Simulation summary

HSE06 hybrid DFT predicts that substitutional Re on the Si site (Re(Si)) in ThSi2-type yttrium disilicide (space group I41/amd, #141) (site fraction 1/20) has a substitution energy of -0.21 eV.
WC predicts that the (001) surface of TiTaMo2 (space group Cmcm, #63) (4.5 Å slab) has a work function of 4.32 eV.
HSE06+D3 predicts that a two-dimensional structure of Sn4TeS7 (space group P3m1, #156) (2 ML) has a mean distance to the nearest neighbour of 2.590 Å, a height between the outermost atoms of 9.649 Å and a mean spacing of the layers of 6.339 Å.
HSE12s gives the (110) surface of CoPtCuAl5 (space group P4mm, #99) (8.0 Å slab) (remark: doubtful) a work function of 4.66 eV.
PET-OMAD-S (machine-learned potential) gives Co3Ni2ZnSi9 (space group C2/c, #15) (long dopant–dopant distance) (remark: doubtful: the cell, or its vacuum, may be too small for this result) an interaction energy of the pair (negative for attraction) of 0.346 eV.
r2SCAN meta-GGA predicts that the (100) surface of Si2GeSn (space group P2/m, #10) (20.0 Å thick hydrogen-passivated film) has an ionization energy of 4.21 eV.
r2SCAN meta-GGA gives the (11-20) surface of Ga2Al3As2Sb3 (space group R3m, #160) (8.4 Å slab) a surface energy of 0.59 J/m2.
r2SCAN+D3(BJ)+SOC gives substitutional Cl on the S site (Cl(S)) in Cu3AlS4 (space group I-42m, #121) (site fraction 1/16) a density of states within about 0.4 eV of the Fermi level of 0.593 states/eV per atom.
PET-MAD-S 1.6 (machine-learned potential) predicts that the (110) surface of Heusler ZrNi2Ga (6.4 Å slab) has a surface energy of 1.75 J/m2.
r2SCAN meta-GGA gives substitutional Rh on the Co site (Rh(Co)) in full-Heusler Co2FeSi (site fraction 1/16) a density of states within about 0.4 eV of the Fermi level of 0.412 states/eV per atom, a spin polarisation near the Fermi level of -31.30 %, a net spin moment of the cell of 47.5 μB and a largest spin moment on one atom of 3.122 μB.
HSE06 hybrid DFT gives the (010) surface of Cd4ZnS4Se (space group Imm2, #44) (8.1 Å slab) a calculated band gap of 2.47 eV.
r2SCAN meta-GGA gives caesium lead triiodide (space group Cmcm, #63) a volume of 47.0 Å³/atom. When CsPbI3 (Pnma) is measured, the volume is 44.51 Å³/atom (295 K, diffraction).
DFT-LDA predicts that a thin (111)-oriented layer of PrSn3 (~8 Å thick, outermost Sn replaced by Pb) has a spin polarisation near the Fermi level of 86.50 % and a largest spin moment on one atom of 2.132 μB.
DFT-LDA gives the (100) surface of bismuth manganese trioxide (space group Pnma, #62) (11.2 Å slab) (remark: doubtful) a work function of 4.83 eV.
r2SCAN+rVV10 predicts that CaYAsS (space group R3m) has a volume of 24.0 Å³/atom.
HSE06 hybrid DFT gives the (100) surface of MgNiSi (space group P4/nmm) (9.6 Å film) a density of states within about 0.2 eV of the Fermi level of 0.440 states/eV per atom.
MACE-MPA-0 (machine-learned potential) gives the (0001) surface of Ti2Ni2Zn3 (space group R-3m, #166) (12.4 Å slab) a surface energy of 1.07 J/m2.
MS-B86bl gives Ta2NbSi2 (space group P4/mbm, #127) (remark: doubtful: it includes the strain energy of another functional's geometry) a formation energy of -0.54 eV/atom.
DFT (PBEsol) predicts that the (10-11) surface of Nb6Mn7 (space group R-3m, #166) (8.2 Å slab) has a surface energy of 3.17 J/m2.
EAM (force field) gives the (100) surface of Ta6WMo (space group I4/mmm) (6.9 Å film) a surface energy of 2.05 J/m2.
optPBE-vdW predicts that Hf4Te3SH4Br4 (space group R3m, #160) has a hole mass (harmonic mean over directions) of 0.720 m_e and an energy of mixing from HfSHBr and HfTeHBr in the R3m structure of 1.967 meV/atom.
TM gives a sheet of BiRhBr6 (space group C2) (3 layers) an ionization energy of 6.28 eV.
MS2 gives cubic perovskite monostrontium ruthenate a net magnetic moment of 0.40 μB/atom. In experiments on SrRuO3 (orthorhombic perovskite, Pnma), the saturation moment per atom is 0.28 μB.
r2SCAN meta-GGA gives the (100) surface of Sc2Cu2In (space group P4/mbm, #127) (10.7 Å slab) a work function of 3.50 eV.